TM gives Mn substituting for Cd in CdCN2 (space group R-3m) (25% Mn) a total spin magnetic moment of the cell of 1 μ_B and a largest single-site spin moment (m_max) of 0.918 μ_B.
HSE06 hybrid DFT predicts that the Na_Sr defect (9-fold site) in Sr5Ag2In (space group Fmmm) (1 in 20) has a density of states N(E) averaged over approximately EF ± 0.4 eV of 0.589 states/eV per atom.
MS2 predicts that a (010) slab of Ba2PdPH (space group P21/m) (8.8 Å film) has a conduction band minimum below the vacuum level of 1.4 eV.
DFT (PBEsol) gives a (010) slab of IrSi (space group P21/c) (20.5 Å film) a work function of 4.8 eV. As measured, IrSi (Pnma) has a work function of 5.08 eV (photoemission in UHV).
DFT (PBEsol) gives Mg substituting for Nb (12-fold site) in Nb3B2 (space group P4/mbm) (1 in 18) a density of states N(E) averaged over approximately EF ± 0.4 eV of 0.347 states/eV per atom.
DFT (PBEsol) predicts that a (010) slab of RbO2F2 (space group C2/m) (6.6 Å film) has a density of states N(E) averaged over approximately EF ± 0.2 eV of 0.374 states/eV per atom.
r2SCAN meta-GGA gives InGaAl3Sb5 (space group Cm) a formation energy from the elements of -0.2 eV per atom.
DFT (PBEsol) gives a (100)-oriented slab of Sr2In2O5 (about 14 Å thick (on the ordered crystal's own axes), with Pb for the outermost Sr) a ⟨dNN⟩ of 2.219 Å, a thickness excluding van der Waals radii of 12.49 Å and a distance from a substituted site to the nearest host atom in the film of 2.494 Å.
HSE12s predicts that a (100) slab of body-centered tetragonal Ga (11.2 Å film) has a work function of 4.1 eV. In the lab, Ga (Cmce) shows a work function of 4.2 eV.
vdW-DF-cx gives the (010) surface of Nb3CN2 (space group P21) (15.6 Å film) (remark: doubtful: it includes the strain energy of another functional's geometry) a surface energy of 2.9 J/m2.
MACE-MPA-0 (machine-learned potential) gives Ba3LaMg10Si6 (space group I4mm) a V/N of 25 Å3/atom.
MACE-MPA-0 (machine-learned potential) gives Hf2VMo3Si3 (space group Amm2) an isotropic shear modulus μ (Hill approximation) of 98.53 GPa, a VRH-averaged elastic modulus E of 255.9 GPa, a highest Γ-point phonon frequency of the simulation cell of 429.5 1/cm, a mixing energy relative to HfMoSi and VMoSi in the P-62m structure of 19.80 meV per atom, a νH of 0.299 and a polycrystalline P-wave velocity of 6.109 km/s.
HSE06 hybrid DFT gives the Sb_Se defect in Ba2Ag2NiO2Se2 (space group I4/mmm) (1 in 8) (remark: doubtful: it includes the strain energy of another functional's geometry) a ΔE_sub of 2.4 eV.
MS-PBEl predicts that the Re_Nb defect in Sr2AlNbO6 (space group Fm-3m) (1 in 4) has a total spin magnetic moment of the cell of 2.001 μ_B and a largest single-site spin moment (m_max) of 1.504 μ_B.
MS2 predicts that the Au_Ni defect in TaNiAgAl (space group F-43m) (1 in 8) has a density of states N(E) averaged over approximately EF ± 0.4 eV of 0.516 states/eV per atom.
PET-OMat-S (machine-learned potential) predicts that the N_S defect (site 2 of 3) in a sheet of HfPt2S3Se3 (1 in 9) has a ΔE_sub of 3.0 eV.
r2SCAN meta-GGA predicts that the Na_K defect in KInH (space group R-3m) (1 in 8) has a cell length a of 5.097 Å, a unit-cell edge length c of 20.74 Å, an average distance from the impurity site to the 4 nearest atoms of 2.971 Å and a per-atom volume change ΔV/V0 of -1.635 %.
HSE06 hybrid DFT gives CaZrO3 (space group Cmcm) a theoretical E_gap of 4.6 eV.
GLLB-SC gives Sc2SbAsS6 (space group Pm) an electron effective mass m* of 0.74 m_e.
HSE06 hybrid DFT predicts that the (001) surface of BaInAs (space group Pnma) (9.5 Å film) has a density of states N(E) averaged over approximately EF ± 0.2 eV of 0.180 states/eV per atom.
SevenNet-l3i5 (machine-learned potential) predicts that the Mg_Li defect in LiBa2RuO6 (space group R-3m) (1 in 4) has a ΔE_sub of -2.7 eV.
HSE06 hybrid DFT predicts that the Rb_Cs defect in CsKMgPb (space group P21/m) (12.5% Rb) has a theoretical widest gap in the density of states around EF of 0.261 eV and a theoretical E_LUMO − E_HOMO of 0.261 eV.
r2SCAN+D3(BJ) gives the Vac_O[0] defect (next to 1 Mg and 3 Sn) in MgCdSn4O6 (space group Cm) (36-atom cell) an average nearest-neighbor outward relaxation at the defect site of 0.007 Å and a greatest distance moved by any host atom of 0.238 Å.
r2SCAN meta-GGA gives CoNiPt2Se8 (space group P1) (remark: doubtful: it includes the strain energy of another functional's geometry) a formation energy from the elements of -0.4 eV per atom.